Simulation summary

We ran GGA-PBEsol on half-Heusler TiPtSn in F4̄3m and found that its B_0 is 152 GPa.

When CsCl-type ZrRu ((001) biaxial strain, ε = -1.5%) is calculated with r2SCAN meta-GGA, the ρλ figure of merit for c-axis transport is 17.63 10⁻¹⁶ Ω m², the energy difference ΔE with respect to the unstrained lattice is 9.179 meV per atom and the mean in-plane stress (negative in compression) is -5.867 GPa.

We ran PET-OMAD-S (machine-learned potential) on Al5 Cu1 Ta2 in P4/mmm and found that its Voigt–Reuss–Hill shear modulus is 79.01 GPa, its E_VRH is 196.0 GPa, its elastic stiffness c11 is 202.3 GPa, its elastic stiffness c12 is 123.1 GPa, its elastic stiffness c13 is 64.16 GPa and its elastic stiffness c33 is 227.6 GPa.

When rhombohedral YOF (at 2.5 GPa) is calculated with HSE06 hybrid DFT, the computed direct band gap is 6.776 eV. Measurements on YOF (R-3m) at ambient pressure find a band gap of 7.2 eV (powder).